Formula & Symmetry & System & Functional & Remark & Result & measured \\
\hline
RhCo2 & P-3m1 & - & DFT-LDA & - & total magnetic moment per atom 1.13 μB per atom & - \\
KFeBO3 & P212121 & - & PBE+U & - & E_f -2.25 eV per atom & - \\
GeSi2 & I-4m2 & +1% biaxial strain in the (001) plane, other dimensions held & MACE-MPA-0 (machine-learned potential) & - & frequency of the lowest Γ-point optical mode (negative values denote imaginary frequencies) 105.2 cm-1 & - \\
TiSiP2I2 & Pm & 1 GPa & r2SCAN+D3(BJ) & - & average volume per atom 25.0 Å³ per atom & - \\
nickel thiophosphate & C2/m & (001)-plane biaxial strain: +1% & r2SCAN+rVV10 & - & hole conductivity effective mass (directional harmonic mean) 1.029 mₑ; highest spin magnetic moment among all atomic sites 1.368 μ_B; ΔE vs. the undeformed cell 1.989 meV/atom; average in-plane stress (σ_xx + σ_yy)/2 (tensile > 0) 1.853 GPa & unstrained NiPS3 (monoclinic layered honeycomb, C2/m): ordered moment = 1.05 μB (for Ni, quoted from earlier experiment) \\
W2Mo5 & C2/m & uniaxial strain ∥ [001]: -1% & GGA-PBEsol & - & electronic density of states near the Fermi level (within about 0.2 eV) 0.565 states/eV per atom; ΔE vs. the undeformed cell 1.732 meV/atom; uniaxial stress (tension positive) -3.504 GPa & - \\
ordered In0.125Ga0.875Se0.5S0.5 & Cm & uniaxial strain ∥ [010]: -1% & HSE06@PBE & - & calculated E_g (direct) 1.927 eV & - \\
Th2Ga & I4/mcm & - & PET-MAD-S 1.6 (machine-learned potential) & without LO-TO splitting & highest optical phonon frequency at Γ 155 cm-1 & - \\
ScYO3 & R3c & uniaxial strain ∥ [0001]: -1.5% & GGA-PBEsol & - & calculated bandgap energy 4.42 eV & ScYO3 (phase not stated): band gap = 5.8 eV (film, co-sputtered on Ge) \\
ZnC6 & P6/mmm & - & GGA-PBEsol & - & E_f 0.19 eV per atom & - \\
CsNiCl3-type caesium cadmium bromide & - & strained +5.4% in shear between [11-20] and [1-100] & GGA-PBEsol & without LO-TO splitting & highest optical phonon frequency at Γ 184 cm-1 & - \\
Ga2NP & P-6m2 & - & DFT-LDA & doubtful: it relaxed to a cell whose proportions differ from the given one's by over 8% & electronic density of states near the Fermi level (within about 0.2 eV) 0.057 states/eV per atom & - \\
delta3-molybdenum mononitride & - & P63mc starting geometry & DFT-LDA & - & calculated bandgap energy 0.00 eV & band gap = 0 eV (a metal, no gap) \\
ScIn2GaO6 & R3 & (0001)-plane biaxial strain: -2.4% & GGA-PBE & - & lattice constant a 5.257 Å; c 14.75 Å; calculated density 6.214 g/cm³; average nearest-neighbour interatomic distance 2.026 Å; shortest bond length from Sc to its first coordination sphere 2.044 Å; longest Sc–X distance (X = first-shell neighbor) 2.179 Å & - \\
Hf2Ni3Si4 & Cmce & biaxially strained by +3% in the (001) plane, cell otherwise fixed & MACE-MPA-0 (machine-learned potential) & - & ΔE vs. the undeformed cell 26.94 meV/atom; average in-plane stress (σ_xx + σ_yy)/2 (tensile > 0) 9.812 GPa & - \\
niobia & Pbam & - & GGA-PBEsol & - & average volume per atom 17.6 Å³ per atom & Nb2O5 (C2/c): volume = 11.91 Å³/atom (diffraction) \\
ordered Ge0.125Si0.875 & P-4m2 & - & GFN1-xTB (tight binding) & - & elastic constant C33 125.6 GPa; elastic constant C44 54.89 GPa; Poisson's ratio (Hill) 0.272; H_V (empirical estimate) 6.746 GPa; polycrystalline longitudinal sound velocity 7.537 km s⁻¹; polycrystalline shear wave velocity 4.217 km s⁻¹ & - \\
Y2ScAlN4 & R-3m & - & GGA-PBE & - & average volume per atom 12.4 Å³ per atom & - \\
Lu2InGaO6 & P-3m1 & on the lattice of Sc2InGaO6 & GGA-PBEsol & - & conduction-band effective mass 0.26 mₑ & - \\
Li2AgHF2 & P-3m1 & (0001)-plane biaxial strain: +3% & WC & doubtful & electronic density of states near the Fermi level (within about 0.2 eV) 0.062 states/eV per atom & - \\
ordered Cd0.5Hg0.5Se0.5Te0.5 & Pmm2 & - & Stillinger-Weber (force field) & - & bulk modulus B 47 GPa & - \\
WC-type niobium mononitride & - & uniaxial strain ∥ [0001]: -0.5% & MACE-MPA-0 (machine-learned potential) & - & frequency of the lowest Γ-point optical mode (negative values denote imaginary frequencies) 529.2 cm-1 & - \\
Sc2AlAs3 & P-6m2 & - & GGA-PBE & - & electronic density of states near the Fermi level (within about 0.2 eV) 0.195 states/eV per atom & - \\
Hf2ZrC3 & P21/m & - & r2SCAN meta-GGA & - & E_f -1.14 eV per atom & - \\
K4MoCO6 & C2 & - & r2SCAN meta-GGA & - & total magnetic moment per atom 0.17 μB per atom & - \\
Sc3GaN4 & P4/mmm & on the lattice of Sc3InN4 & PET-OMat-S (machine-learned potential) & - & Voigt–Reuss–Hill shear modulus 112.5 GPa; Hill-averaged Young's modulus 269.7 GPa; elastic constant C11 338.7 GPa; elastic constant C12 16.83 GPa; elastic constant C13 102.9 GPa; elastic constant C33 220.8 GPa & - \\
ordered Sc0.5In0.5N & R-3m & uniaxial strain ∥ [0001]: -2.25% & GGA-PBEsol & - & ΔE vs. the undeformed cell 5.947 meV/atom; uniaxial stress (tension positive) -7.094 GPa & - \\
Mn2VPO7 & Cm & - & PBE+U & - & average volume per atom 12.6 Å³ per atom & - \\
Nb3VSe8 & P3m1 & strained +3.38% in shear between [0001] and [1-100] & HSE06 hybrid DFT & - & calculated bandgap energy 0.00 eV & - \\
ScGaAlN3 & I4mm & biaxially strained by -3% in the (001) plane, cell otherwise fixed & GGA-PBEsol & doubtful & ⟨ε_∞⟩ 12.47; n_avg (long-wavelength limit, mean over directions) 3.531 & - \\
HfSn3Te8 & R-3m & - & MACE-MPA-0 (machine-learned potential) & - & bulk modulus B 22 GPa & - \\
ordered Mg0.5Cd0.5S0.5Se0.5 & P3m1 & (10-10)-plane biaxial strain: -2.4% & r2SCAN meta-GGA & without LO-TO splitting & highest optical phonon frequency at Γ 317 cm-1 & - \\